Computed values

Within revPBE, a (001) slab of B1 AlN (film thickness 4.0 Å) (remark: doubtful: it includes the strain energy of another functional's geometry) is found to have a surface energy σ of 1.07 J/m².
Within DFT-LDA, O_H in trigonal BaGa2H2 (#164) (substituted fraction x = 1/12) (remark: doubtful: it includes the strain energy of another functional's geometry) is found to have a substitution energy E_sub of -3.02 eV.
ferroelectric NaNO2 was studied in DFT (PBEsol), where its calculated lowest direct band-gap energy E_dir equals 2.603 eV. As measured, NaNO2 (Imm2) has an optical gap of 3.14 eV (293 K).
The (0001) surface of dhcp Pd (P63/mmc) (11.3 Å film) was studied in DFT (PBEsol), where its N(E) within ~0.2 eV of EF equals 2.243 states/eV per atom.
A sheet of MoReSe4 (Cm) (3 layers) was studied in PBE+D3(BJ), where its average nearest-neighbor distance equals 2.511 angstrom, its separation of the outermost nuclei along the surface normal equals 16.38 angstrom and its average layer-to-layer distance equals 6.402 angstrom.
Within rev-vdW-DF2, Nb2AsP (Imm2) (under -0.75% of biaxial strain in the (001) plane ({001} on the underlying tetragonal axes)) is found to have a N(E) within ~0.4 eV of EF of 0.285 states/eV per atom.
Within DFT (PBEsol), a (010) slab of orthorhombic Ni2GeSi (#26) (film thickness 16.9 Å) is found to have a surface energy σ of 2.25 J/m².
Within DFT (PBEsol), triclinic Mg4Si3GeN8 (#1) is found to have a harmonic average of the effective mass of holes over crystal directions of 1.553 m_e.
Within HSE06 hybrid DFT, rhombohedral BaSrCuO2Br (#160) is found to have a calculated lowest direct band-gap energy E_dir of 4.080 eV.
Within rigid-ion Morse (force field), SnSiO4 (Cmmm) is found to have a VRH shear modulus G of 118.3 GPa, a Young's modulus (Voigt–Reuss–Hill average) of 308.1 GPa, a Hill-averaged Poisson ratio of 0.302, a longitudinal wave speed cL in a polycrystal of 8.489 km s⁻¹, a transverse wave speed cT in a polycrystalline solid of 4.522 km s⁻¹ and a Debye temperature from elastic constants of 696.3 K.
A (100) slab of tetragonal GaNO4 (#82) (film thickness 9.1 Å) was studied in DFT-LDA, where its electron affinity (EA) equals 4.92 eV.
Y3ErNi4Sb4 (P-43m) was studied in PET-OMat-S (machine-learned potential), where its volume per atom equals 21.3 Å³ per atom.
α-TiCl3 (R-3) was studied in optB86b-vdW, where its magnetization M equals 0.25 μB/atom.
Within LAK, Vac_As⁰ in rhombohedral BiAs (#160) (32-atom supercell, As-rich conditions) (remark: doubtful: it includes the strain energy of another functional's geometry) is found to have a formation energy E_f of 1.04 eV.
CuAl (P4/mmm) was studied in DFT (PBE), where its enthalpy of formation equals -0.15 eV atom⁻¹. In the lab, CuAl (η2, C2/m) shows a formation enthalpy of -39.9 kJ/mol.
orthorhombic Cs2AgAuI3Cl3 (#42) was studied in DFT (PBE) (remark: doubtful), where its lattice parameter c equals 11.23 angstrom and its average distance d_avg from Au to the 2 nearest atoms equals 2.337 angstrom.
A 2D slab of CoBr2 was studied in WC (remark: doubtful: the gap is so narrow that the bands may be crossed or inverted), where its calculated Eg equals 0.07 eV.
Within PBE+D3(BJ), a sheet of Bi2Br3I3 (Cm) (1 layer) is found to have an energy of cleavage of 0.18 J/m².
bcc V was studied in DFT (PBEsol), where its volume per atom equals 12.9 Å³ per atom. In the lab, V (Im-3m) shows a volume of 13.88 Å³/atom (diffraction).
orthorhombic NiCu3Al4 (#47) was studied in RPBE, where its N(E) within ~0.4 eV of EF equals 0.212 states/eV per atom.
Within SevenNet-l3i5+D3(BJ) (machine-learned potential), monoclinic Ga6TeSe5 (#8) is found to have an enthalpy of formation of -0.51 eV atom⁻¹.
Vac_O⁰ in orthorhombic Ge2N2O (#36) (supercell size: 30 atoms, reference: pure elements) was studied in SevenNet-l3i5 (machine-learned potential), where its formation energy E_f equals 3.35 eV.
Within r2SCAN meta-GGA, Vac_Ti⁰ (next to 3 C and 3 N) in rhombohedral Ti4C3N (#166) (32-atom simulation cell) is found to have a N(E) within ~0.4 eV of EF of 0.191 states/eV per atom.
A 2D slab of monoclinic NbSnS2Se2 (#10) (1 ML) was studied in DFT-LDA (remark: doubtful: it includes the strain energy of another functional's geometry), where its enthalpy of formation equals -0.59 eV atom⁻¹.